[AM05] W2MoN3 (P3m1), -1% biaxial strain in the (0001) plane: mean atomic volume = 11.4 Å3/atom
[vdW-DF] GaAlSb2 (R3m): mean atomic volume = 31.9 Å3/atom
[PBEsol] rhombohedral ordered Al1.5Ga0.5O3 (R3, no. 146): theoretical smallest valence-to-conduction band gap at the same k-point = 4.499 eV [expt.: Al1.5Ga0.5O3 (alloy, R-3c): band gap 7.88 eV (film, XPS energy-loss onset)]
[PBEsol] fluorite-type CoSi2 (Fm-3m), -3% uniaxial strain along [111], other dimensions held: wavenumber of the lowest-lying optical phonon at the Brillouin zone centre (negative if imaginary) = 358.1 cm^-1
[LAK] trigonal Al3Ga2InP6 (P31m, no. 157): mean atomic volume = 21.7 Å3/atom
[PBEsol] rhombohedral Sn2Cu3Ni3 (R3m, no. 160), at 4.5 gigapascals: mean atomic volume = 12.7 Å3/atom
[PBE] tetragonal NiSr2TeO6 (I4/m, no. 87) (remark: not the ground state): length of lattice vector a = 5.590 angstrom, c lattice constant = 8.188 angstrom, D_calc = 5.938 g/cc, mean nearest-neighbour (NN) spacing = 2.097 angstrom [expt.: NiSr2TeO6 (monoclinic distorted perovskite, C2/m): density 6.15 g/cm³ (X-ray density, X-ray diffraction)]
[PBEsol] Mn2Fe3Ni7 (Fmmm): length of lattice vector a = 4.964 angstrom, b lattice parameter = 6.999 angstrom, c lattice constant = 15.00 angstrom, D_calc = 8.774 g/cc, mean nearest-neighbour (NN) spacing = 2.464 angstrom
[HSE06@PBE] cubic BiHfSrKO6 (F-43m, no. 216): theoretical smallest valence-to-conduction band gap at the same k-point = 3.430 eV
[PBE+D3(BJ)] KNa2AsO4 (I-42m) (remark: doubtful: it includes the strain energy of another functional's geometry): formation energy from the elements = -1.76 eV atom⁻¹
[PBEsol] rhombohedral SnAl2BaO6 (R32, no. 155), at 1.5 gigapascals (remark: doubtful: the gap is so narrow that the bands may be inverted): hole conductivity effective mass (directional harmonic mean) = 0.987 m_0
[PBE] trigonal GaIn2P3 (P3m1, no. 156): D_calc = 4.418 g/cc, mean nearest-neighbour (NN) spacing = 2.479 angstrom, length of lattice vector a = 4.109 angstrom, c lattice constant = 20.17 angstrom, average nearest-neighbor distance at the 4-coordinate P site = 2.519 angstrom
[PBE+U] orthorhombic Gd2Dy2B5 (Pbam, no. 55): length of lattice vector a = 5.797 angstrom, b lattice parameter = 15.06 angstrom, c lattice constant = 3.856 angstrom
[MACE-MPA-0 (machine-learned potential)] trigonal Zn4CuMgO6 (P3m1, no. 156), ε_biax = -1.5% in the (0001) plane: mean atomic volume = 12.1 Å3/atom
[PBE] Zn2NBr, 2D form, biaxial strain ε∥ = +2% (remark: without LO-TO splitting): highest Γ-point phonon frequency = 587 cm^-1
[rSCAN] GaAl2P3 (I-4m2), -1% biaxial strain in the (100) plane: hole conductivity effective mass (directional harmonic mean) = 0.346 m_0, strain energy per atom = 2.590 meV/atom, mean in-plane normal stress in the tension-positive convention = -1.959 GPa